Calculated properties

BaS2Sn (No. 14) by DFT (PBE) -> volume per atom 30.3 Å^3/atom; vs experiment: volume = 28.57 Å³/atom (diffraction)
hcp Sr by PET-OMat-S (machine-learned potential) -> volume per atom 54.8 Å^3/atom; vs experiment: Sr (Fm-3m): volume = 56.32 Å³/atom (diffraction)
beta-GaS (No. 194) by DFT-LDA -> volume per atom 20.9 Å^3/atom; vs experiment: volume = 21.57 Å³/atom (diffraction)
Mn2SiGe (P21) by DFT (PBE) -> volume per atom 12.2 Å^3/atom
Ba2O6TaZr (No. 225) by DFT (PBE) -> volume per atom 14.6 Å^3/atom
As2Ga2ScTa (No. 22) by DFT (PBEsol) -> volume per atom 16.6 Å^3/atom
CNbW (No. 156) by MACE-MPA-0 (machine-learned potential) -> volume per atom 13.1 Å^3/atom
rutile O2V (No. 136) by SevenNet-0 (machine-learned potential) (remark: doubtful: it relaxed to a cell whose proportions differ from the given one's by over 8%) -> volume per atom 10.3 Å^3/atom; vs experiment: volume = 9.77 Å³/atom (diffraction)
Cd2SeTe2Zn (No. 156) by PET-OMat-S (machine-learned potential) -> volume per atom 31.9 Å^3/atom
anatase-type O2Zr by DFT (PBE) -> volume per atom 14.6 Å^3/atom; vs experiment: O2Zr (P21/c): volume = 11.70 Å³/atom (diffraction)
Mg2SnGeO6 (R3) by rigid-ion Morse (force field) -> volume per atom 10.7 Å^3/atom
ordered Cd0.5Zn0.5O (No. 6) by DFT (PBE) -> volume per atom 12.0 Å^3/atom
Al2LaLuO6 (No. 44) by DFT (PBEsol) -> volume per atom 10.4 Å^3/atom
As5In6Sb (No. 157) by DFT (PBEsol) -> volume per atom 29.2 Å^3/atom
MoO9W2 (No. 65) by LDA+U -> volume per atom 14.8 Å^3/atom
GePt2 (No. 139) by PET-OMat-S (machine-learned potential) -> volume per atom 17.1 Å^3/atom
AsGaInP (No. 31) by optB88-vdW -> volume per atom 25.5 Å^3/atom
rutile GeO2 (P42/mnm) by DFT (PBE) -> volume per atom 9.9 Å^3/atom; vs experiment: volume = 9.22 Å³/atom (diffraction)
AlGeSr (No. 187) by r2SCAN meta-GGA -> volume per atom 25.5 Å^3/atom
ClF3Rb4 (No. 221) by PBE+D3 -> volume per atom 27.6 Å^3/atom
NaNbO2 (No. 194) by SevenNet-0 (machine-learned potential) -> volume per atom 11.3 Å^3/atom; vs experiment: volume = 11.01 Å³/atom (diffraction)
GeLi8O8Si (No. 38) by DFT (PBEsol) -> volume per atom 9.3 Å^3/atom
CdGe2MgO6 (No. 146) by DFT (PBEsol) -> volume per atom 10.5 Å^3/atom
Co5Fe6Ni (No. 65) by r2SCAN meta-GGA -> volume per atom 11.4 Å^3/atom